Calculated properties

BaYCuSe₃ (No. 63) | r²SCAN+rVV10 | volume per atom: 26 Å³ per atom
palladium(1 0 0) surface (No. 225) | r²SCAN | work function Φ: 5.1 eV [expt.: work function = 5.65 eV ((100) face)]
CaBi₂Te₄ (No. 166) | r²SCAN, over all directions | effective mass of electrons: 0.25 m₀
Bi₂Ge₂S₅ (No. 164), V_S center | a hydrogen-like model (on r²SCAN+rVV10's band mass) (remark: a hydrogen-like estimate) | HSE06 energy separation between the deepest anion vacancy level and the nearer band edge: 0.00 eV | depth of the defect donor level from the conduction band edge (HSE06 hybrid functional): 0.00 eV